First-principles data

formula; space group; system; lab value; theory; remark; result
Li2AuGa; F-43m; (110)-oriented surface, slab thickness = 4.4 Å; -; r2SCAN; -; surface energy per unit area 0.7 J m⁻²
InGaN2; Pmn21; (100)-oriented surface, slab thickness = 5.1 Å; In0.5Ga0.5N (alloy, wurtzite, P63mc): band gap = 1.75 eV (film, 295 K, optical absorption); PBEsol; -; theoretical lowest direct bandgap 0.538 eV
cristobalite-type BPO4; I-4; neutral vacancy on the O sublattice (V_O), vs. pure elements, 30 atoms/cell; -; PBEsol; -; E_f 4.6 eV
AuIn2Sb2; P2/c; (001)-oriented surface, slab thickness = 5.7 Å; -; PBEsol; -; work function φ 4.0 eV
TaSi2C2Sn; Imm2; -; -; TPSS; -; near-Fermi-level density of states (DOS, window half-width ≈ 0.4 eV) 0.349 states/eV per atom
ScInSe3; P3m1; -; -; PET-OMat-S+D3(BJ) (machine-learned potential); -; heat of formation -1.1 eV per atom
delta′-Ti2N; I41/amd; (001) surface, 8.8 Å film; -; PBE; -; near-Fermi-level density of states (DOS, window half-width ≈ 0.2 eV) 0.551 states/eV per atom
In3AlGaN2As3; Cm; (010)-oriented surface, slab thickness = 3.9 Å; -; LDA; doubtful: it includes the strain energy of another functional's geometry; surface energy per unit area 0.5 J m⁻²
Ta3Mo2C5; Immm; -; -; revPBE; -; average volume per atom 11 Å3/atom
As2S3; P-1; atomically thin sheet, number of layers: 1; -; LDA; doubtful: it includes the strain energy of another functional's geometry; heat of formation -0.1 eV per atom
Ba2LiOsO6; Fm-3m; (110) surface, 8.6 Å film; -; PBEsol; -; work function φ 4.2 eV
HfZr2N3; I4/mmm; (110) surface, 4.6 Å film; -; rev-vdW-DF2; doubtful: it includes the strain energy of another functional's geometry; surface energy per unit area 1.8 J m⁻²
Tl2InGaSe4; I-42m; -; -; PBEsol; -; ΔH_mix relative to TlInSe2 (I4/mcm) and TlGaSe2 (I4/mcm) 1.179 meV/atom
InAs; -; neutral interstitial Cu (Cu_i), supercell of 32 atoms, under indium-rich conditions; -; SevenNet-0+D3(BJ) (machine-learned potential); -; E_f 1.3 eV
RhCo2; Immm; (001)-oriented surface, slab thickness = 15.4 Å; -; PBEsol; -; "mean nearest-neighbour (NN) spacing 2.480 Å; z_max − z_min of the slab's atomic positions 13.83 Å; minimum distance between any two atoms 2.447 Å"
GeSi11; Cm; neutral vacancy on the Si sublattice (V_Si) (site 1 of 11), supercell of 36 atoms, under germanium-rich conditions; -; r2SCAN; doubtful; E_f 3.7 eV